DFT results

MS2 gives Sr2PbH8 (C2/m) (on the lattice of Sr2SnH8) a theoretical Eg of 1.6 eV.

PET-OMat-S (machine-learned potential) gives Co2RhAl4 (R-3m) a ΔHf of -0.6 eV atom⁻¹.

LDA gives trigonal GaBiTeO6 (P312, no. 149) a theoretical minimum direct band gap of 2.450 eV. Measurements on GaBiTeO6 (P312) find a band gap of 3.49 eV (298 K, UV-vis diffuse reflectance).

PBEsol gives 8H-SiC (P6_3mc, no. 186) ((11-20) in-plane biaxial strain of -2.4%) an atomic volume of 10 Å^3/atom. In experiments on unstrained SiC (8-layer polytype, P63mc), the volume is 10.34 Å³/atom (diffraction).